First-principles data

Q: What does DFT-r2SCAN give for SrGa3Sn (Imm2, orthorhombic) (remark: metallic, and in good metals electrons carry most of the heat)?
A: The B/G is 3.03, the vl is 3.58 km/s, the transverse sound velocity is 1.71 km/s, the mean sound velocity vm is 1.93 km/s, the Debye temperature θD is 199 K and the minimum lattice contribution to the thermal conductivity is 0.47 W m⁻¹ K⁻¹.

Task: estimate the DFT-r2SCAN result for PbWO3(SeO3) (P-1, triclinic).
Answer: B/G 2.04, vl 3.64 km/s, transverse sound velocity 1.99 km/s, mean sound velocity vm 2.21 km/s, Debye temperature θD 269 K and minimum lattice contribution to the thermal conductivity 0.70 W m⁻¹ K⁻¹

Task: estimate the DFT-r2SCAN result for Pd3CuZn2 (P4/mmm, tetragonal) (remark: metallic, and in good metals electrons carry most of the heat).
Answer: B/G 4.13, vl 4.58 km/s, transverse sound velocity 1.96 km/s, mean sound velocity vm 2.22 km/s, Debye temperature θD 276 K and minimum lattice contribution to the thermal conductivity 0.83 W m⁻¹ K⁻¹

Q: What does r2SCAN+rVV10 give for Ba2AuAs2 (C2/m, monoclinic) (remark: metallic, and in good metals electrons carry most of the heat)?
A: The B/G is 1.79, the vl is 3.53 km/s, the transverse sound velocity is 1.99 km/s, the mean sound velocity vm is 2.22 km/s, the Debye temperature θD is 214 K and the minimum lattice contribution to the thermal conductivity is 0.44 W m⁻¹ K⁻¹.

Task: estimate the DFT-r2SCAN result for Y4C2BiS (P-6m2) (remark: metallic, and in good metals electrons carry most of the heat).
Answer: B/G 1.62, vl 5.32 km/s, transverse sound velocity 3.10 km/s, mean sound velocity vm 3.44 km/s, Debye temperature θD 371 K and minimum lattice contribution to the thermal conductivity 0.84 W m⁻¹ K⁻¹

Q: What does r2SCAN+U give for CeMoBO6 (P21/c, monoclinic)?
A: The B/G is 2.37, the vl is 5.32 km/s, the transverse sound velocity is 2.76 km/s, the mean sound velocity vm is 3.09 km/s, the Debye temperature θD is 395 K and the minimum lattice contribution to the thermal conductivity is 1.1 W m⁻¹ K⁻¹.

Task: estimate the r2SCAN+U result for Ga2VO4 (Imma, orthorhombic).
Answer: B/G 2.40, vl 7.34 km/s, transverse sound velocity 3.80 km/s, mean sound velocity vm 4.25 km/s, Debye temperature θD 579 K and minimum lattice contribution to the thermal conductivity 1.7 W m⁻¹ K⁻¹

Task: estimate the DFT-r2SCAN result for HfZr2Ni3PdAs4 (Pm) (remark: metallic, and in good metals electrons carry most of the heat).
Answer: B/G 2.16, vl 5.17 km/s, transverse sound velocity 2.77 km/s, mean sound velocity vm 3.09 km/s, Debye temperature θD 362 K and minimum lattice contribution to the thermal conductivity 0.92 W m⁻¹ K⁻¹

Q: What does DFT-r2SCAN give for Cs2KPdF6 (I4/mmm, tetragonal)?
A: The B/G is 2.19, the vl is 3.68 km/s, the transverse sound velocity is 1.96 km/s, the mean sound velocity vm is 2.19 km/s, the Debye temperature θD is 244 K and the minimum lattice contribution to the thermal conductivity is 0.59 W m⁻¹ K⁻¹.

Task: estimate the r2SCAN+rVV10 result for Ag2SnTe3 (Cmc21).
Answer: B/G 3.58, vl 3.14 km/s, transverse sound velocity 1.41 km/s, mean sound velocity vm 1.59 km/s, Debye temperature θD 148 K and minimum lattice contribution to the thermal conductivity 0.32 W m⁻¹ K⁻¹

Q: What does DFT-r2SCAN give for BaSm2Sc2O7 (P42/mnm, tetragonal)?
A: The B/G is 1.89, the vl is 6.33 km/s, the transverse sound velocity is 3.53 km/s, the mean sound velocity vm is 3.93 km/s, the Debye temperature θD is 485 K and the minimum lattice contribution to the thermal conductivity is 1.3 W m⁻¹ K⁻¹.

Q: What does r2SCAN+rVV10 give for LaYP2 (R-3m, rhombohedral) (remark: metallic, and in good metals electrons carry most of the heat)?
A: The B/G is 1.53, the vl is 5.74 km/s, the transverse sound velocity is 3.39 km/s, the mean sound velocity vm is 3.76 km/s, the Debye temperature θD is 382 K and the minimum lattice contribution to the thermal conductivity is 0.81 W m⁻¹ K⁻¹.

Task: estimate the DFT-r2SCAN result for Fe6CoAl (P4/mmm, tetragonal) (remark: metallic, and in good metals electrons carry most of the heat).
Answer: B/G 1.93, vl 6.32 km/s, transverse sound velocity 3.50 km/s, mean sound velocity vm 3.90 km/s, Debye temperature θD 509 K and minimum lattice contribution to the thermal conductivity 1.4 W m⁻¹ K⁻¹

Q: What does r2SCAN+U+rVV10 give for CoMn5O12 (C2/m)?
A: The B/G is 1.52, the vl is 5.62 km/s, the transverse sound velocity is 3.33 km/s, the mean sound velocity vm is 3.69 km/s, the Debye temperature θD is 504 K and the minimum lattice contribution to the thermal conductivity is 1.4 W m⁻¹ K⁻¹.

Q: What does DFT-r2SCAN give for Sc3Ru4In (R-3m, rhombohedral) (remark: metallic, and in good metals electrons carry most of the heat)?
A: The B/G is 2.30, the vl is 5.51 km/s, the transverse sound velocity is 2.89 km/s, the mean sound velocity vm is 3.23 km/s, the Debye temperature θD is 379 K and the minimum lattice contribution to the thermal conductivity is 0.98 W m⁻¹ K⁻¹.

Task: estimate the DFT-r2SCAN result for pre-perovskite PbTiO3.
Answer: B/G 1.61, vl 4.25 km/s, transverse sound velocity 2.48 km/s, mean sound velocity vm 2.75 km/s, Debye temperature θD 334 K and minimum lattice contribution to the thermal conductivity 0.85 W m⁻¹ K⁻¹
When PbTiO3 (P4mm) is measured, the Debye temperature is 337 K (polycrystal, calorimetric, specific heat).

Q: What does r2SCAN+rVV10 give for Ce2(C3H2O6)3·6H2O (R32, rhombohedral)?
A: The B/G is 2.79, the vl is 4.98 km/s, the transverse sound velocity is 2.45 km/s, the mean sound velocity vm is 2.75 km/s, the Debye temperature θD is 372 K and the minimum lattice contribution to the thermal conductivity is 1.1 W m⁻¹ K⁻¹.

Q: What does DFT-r2SCAN give for Nb7Fe3B8 (P6/mmm, hexagonal) (remark: metallic, and in good metals electrons carry most of the heat)?
A: The B/G is 1.41, the vl is 8.13 km/s, the transverse sound velocity is 4.91 km/s, the mean sound velocity vm is 5.43 km/s, the Debye temperature θD is 726 K and the minimum lattice contribution to the thermal conductivity is 2.0 W m⁻¹ K⁻¹.
In experiments on it, the Debye temperature is 688 K (hexagonal Nb7Fe3B8 type, ceramic, calorimetric, relaxation calorimetry).

Q: What does DFT-r2SCAN give for MgHg2 (I4/mmm, tetragonal) (remark: metallic, and in good metals electrons carry most of the heat)?
A: The B/G is 4.29, the vl is 2.47 km/s, the transverse sound velocity is 1.04 km/s, the mean sound velocity vm is 1.18 km/s, the Debye temperature θD is 126 K and the minimum lattice contribution to the thermal conductivity is 0.33 W m⁻¹ K⁻¹.

Task: estimate the r2SCAN+rVV10 result for wurtzite AlSb.
Answer: B/G 1.82, vl 4.84 km/s, transverse sound velocity 2.73 km/s, mean sound velocity vm 3.03 km/s, Debye temperature θD 293 K and minimum lattice contribution to the thermal conductivity 0.60 W m⁻¹ K⁻¹
Experiment gives AlSb (F-43m) a longitudinal speed of sound of 4.91 km/s, a transverse speed of sound of 2.84 km/s and a Debye temperature of 294 K.

Q: What does DFT-r2SCAN give for La3Rh4Ga2Si2 (Immm) (remark: metallic, and in good metals electrons carry most of the heat)?
A: The B/G is 2.86, the vl is 4.65 km/s, the transverse sound velocity is 2.27 km/s, the mean sound velocity vm is 2.55 km/s, the Debye temperature θD is 279 K and the minimum lattice contribution to the thermal conductivity is 0.69 W m⁻¹ K⁻¹.

Task: estimate the r2SCAN+rVV10 result for MnSnTe2 (R-3m, rhombohedral) (remark: metallic, and in good metals electrons carry most of the heat).
Answer: B/G 1.89, vl 3.68 km/s, transverse sound velocity 2.05 km/s, mean sound velocity vm 2.28 km/s, Debye temperature θD 224 K and minimum lattice contribution to the thermal conductivity 0.47 W m⁻¹ K⁻¹

Q: What does DFT-r2SCAN give for Y2Ir4AlGe3 (P-4m2, tetragonal) (remark: metallic, and in good metals electrons carry most of the heat)?
A: The B/G is 4.03, the vl is 4.52 km/s, the transverse sound velocity is 1.95 km/s, the mean sound velocity vm is 2.21 km/s, the Debye temperature θD is 252 K and the minimum lattice contribution to the thermal conductivity is 0.69 W m⁻¹ K⁻¹.

Q: What does DFT-r2SCAN give for ScTiAu6 (Pmm2, orthorhombic) (remark: metallic, and in good metals electrons carry most of the heat)?
A: The B/G is 3.20, the vl is 3.72 km/s, the transverse sound velocity is 1.75 km/s, the mean sound velocity vm is 1.97 km/s, the Debye temperature θD is 226 K and the minimum lattice contribution to the thermal conductivity is 0.60 W m⁻¹ K⁻¹.

Q: What does r2SCAN+rVV10 give for Ba2CaAg3Sb4 (P-4m2, tetragonal) (remark: metallic, and in good metals electrons carry most of the heat)?
A: The B/G is 2.21, the vl is 3.56 km/s, the transverse sound velocity is 1.89 km/s, the mean sound velocity vm is 2.11 km/s, the Debye temperature θD is 205 K and the minimum lattice contribution to the thermal conductivity is 0.44 W m⁻¹ K⁻¹.

Task: estimate the DFT-r2SCAN result for SmPdSb (P63/mmc, hexagonal) (remark: metallic, and in good metals electrons carry most of the heat).
Answer: B/G 2.66, vl 3.97 km/s, transverse sound velocity 1.98 km/s, mean sound velocity vm 2.23 km/s, Debye temperature θD 231 K and minimum lattice contribution to the thermal conductivity 0.54 W m⁻¹ K⁻¹

Task: estimate the DFT-r2SCAN result for ScMoAl (Amm2) (remark: metallic, and in good metals electrons carry most of the heat).
Answer: B/G 2.11, vl 6.30 km/s, transverse sound velocity 3.39 km/s, mean sound velocity vm 3.79 km/s, Debye temperature θD 431 K and minimum lattice contribution to the thermal conductivity 1.1 W m⁻¹ K⁻¹

Q: What does DFT-r2SCAN give for HfFeRuGe (F-43m)?
A: The B/G is 2.00, the vl is 5.54 km/s, the transverse sound velocity is 3.03 km/s, the mean sound velocity vm is 3.38 km/s, the Debye temperature θD is 416 K and the minimum lattice contribution to the thermal conductivity is 1.1 W m⁻¹ K⁻¹.

Task: estimate the r2SCAN+rVV10 result for MgGa2S4 (R-3m, rhombohedral).
Answer: B/G 1.77, vl 4.75 km/s, transverse sound velocity 2.70 km/s, mean sound velocity vm 3.00 km/s, Debye temperature θD 325 K and minimum lattice contribution to the thermal conductivity 0.75 W m⁻¹ K⁻¹

Task: estimate the DFT-r2SCAN result for Sc6CoPt5 (Cmmm) (remark: metallic, and in good metals electrons carry most of the heat).
Answer: B/G 2.73, vl 4.51 km/s, transverse sound velocity 2.24 km/s, mean sound velocity vm 2.51 km/s, Debye temperature θD 288 K and minimum lattice contribution to the thermal conductivity 0.74 W m⁻¹ K⁻¹

Q: What does DFT-r2SCAN give for YCo2Zn10 (Fmmm) (remark: metallic, and in good metals electrons carry most of the heat)?
A: The B/G is 1.97, the vl is 4.84 km/s, the transverse sound velocity is 2.66 km/s, the mean sound velocity vm is 2.97 km/s, the Debye temperature θD is 362 K and the minimum lattice contribution to the thermal conductivity is 0.95 W m⁻¹ K⁻¹.

Task: estimate the r2SCAN+rVV10 result for Ba2RuIrGe2 (P-4m2, tetragonal) (remark: metallic, and in good metals electrons carry most of the heat).
Answer: B/G 1.43, vl 2.92 km/s, transverse sound velocity 1.76 km/s, mean sound velocity vm 1.94 km/s, Debye temperature θD 196 K and minimum lattice contribution to the thermal conductivity 0.41 W m⁻¹ K⁻¹